- Cd3HgSeSTe2 (P3m1), 1 + 1 superlattice: LDA (remark: doubtful) elastic stiffness constant C44 12.11 GPa, Voigt-Reuss-Hill Poisson ratio ν_VRH 0.384, polycrystalline longitudinal elastic wave velocity v_l 3.276 km s⁻¹, v_t (polycrystal) 1.422 km s⁻¹, Debye temperature Θ_D from the average sound velocity 154.3 K
- BiSbSe₃, freestanding sheet, 2L, parallel, top-layer Se over bottom-layer Sb: vdW-DF-C09 calculated bandgap 0.50 eV
- platinum: PBE lattice parameter a 3.967 Å, calculated density 20.75 g/cm^3, average nearest-neighbour interatomic distance 2.805 Å, average distance from Pt to its 12 nearest neighbors 2.805 Å; vs observed: a = 3.92 Å (fcc), density 21.45 g/cm³ (pure)
- ZnAl2S4, sheet, two layers, turned 180°, S over S: vdW-DF-cx density of states N(E) averaged over approximately E_F ± 0.2 eV 0.133 states/eV per atom
- ordered Al₀.₅Ga₀.₅Sb₀.₂₅As₀.₇₅ (P3m1), 2/2 SL: MS2 (remark: doubtful: it includes the strain energy of another functional's geometry) ΔH_f -0.37 eV/atom
- GeBi₂SeTe₃, freestanding sheet, 180°-twisted bilayer, Te-on-Bi stacking: rev-vdW-DF2 calculated bandgap 0.00 eV
- ordered Cd₀.₅Hg₀.₅S₀.₅Se₀.₅ (P222₁), 1/1 SL: Stillinger-Weber (force field) Voigt–Reuss–Hill shear modulus 28.10 GPa, Young's modulus (Voigt–Reuss–Hill average) 72.62 GPa, Voigt-Reuss-Hill Poisson ratio ν_VRH 0.292, polycrystalline longitudinal elastic wave velocity v_l 3.789 km s⁻¹, v_t (polycrystal) 2.053 km s⁻¹, Debye temperature Θ_D from the average sound velocity 229.0 K
- indium monoselenide, freestanding sheet, 180°-twisted bilayer with Se in the hollow position: HSE06 calculated bandgap 1.74 eV
- InSbTe₃, freestanding sheet, 180°-twisted bilayer, Te-on-Sb stacking: PBE+D3(BJ) bilayer binding energy 0.399 J m⁻²
- ordered KSn₀.₅Ge₀.₅Sb (P3m1), 1/1 SL: TPSS (remark: doubtful: the gap is so narrow that the bands may be inverted) CBM effective mass 0.21 m_0
- tungsten disulphide, freestanding sheet, 180°-twisted bilayer with S in the hollow position: HSEsol CBM depth below vacuum 3.71 eV
- LaSiGe (I4̄m2), 1/1 SL: PET-MAD-S 1.6 (machine-learned potential) average volume per atom 22.4 Å^3/atom
- antiperovskite ZnCNi₃: SevenNet-0 (machine-learned potential) ΔH_f -0.09 eV/atom
- CaSrN (P2/c), 2/2 SL: r²SCAN calculated density 2.898 g/cm^3, average nearest-neighbour interatomic distance 2.470 Å, lattice parameter a 7.091 Å, b-axis lattice constant 7.461 Å, unit-cell edge length c 6.432 Å, ∠(a, c) of the conventional cell 107.4 °
- ordered PdGe₀.₅Si₀.₅ (Pmn2₁): MACE-MPA-0 (machine-learned potential) bulk modulus B_0 124 GPa
- TlLuPI, freestanding sheet: rev-vdW-DF2 ΔH_f -1.01 eV/atom
- TaTiSi₄ (F222): r²SCAN ΔH_f -0.50 eV/atom
- ordered AlAs₀.₅P₀.₅ (P3m1), 1/1 SL: r²SCAN average volume per atom 21.7 Å^3/atom
- bismuth(III) telluride, freestanding sheet, bilayer, 180° twist, Te on top of Te: PBE+D3(BJ) CBM depth below vacuum 4.30 eV
- BiSnSbTe₄, freestanding sheet, parallel-stacked bilayer with Te directly above non-interfacial Te: PW91 calculated smallest valence-to-conduction band gap at the same k-point 0.461 eV
- SnZrSSe₃ (P3m1), 2/2 SL: PBE+D3(BJ) ΔH_f -0.91 eV/atom
- GaSbSe3 (Cc): HSE06@PBE calculated bandgap 1.67 eV
- CdPb₃Se₂S₂ (R3m), 2/2 SL: PBE average volume per atom 27.2 Å^3/atom
- TaWCN (P3m1): PBE ΔH_f -0.39 eV/atom